Ga2Mn5C3 in R-3m was studied in PBEsol, where its volume equals 10.2 Å³/atom.
Ag5Sr in F-43m was studied in LDA, where its volume equals 19.2 Å³/atom. When Ag5Sr (P6/mmm) is measured, the volume is 21.47 Å³/atom (diffraction).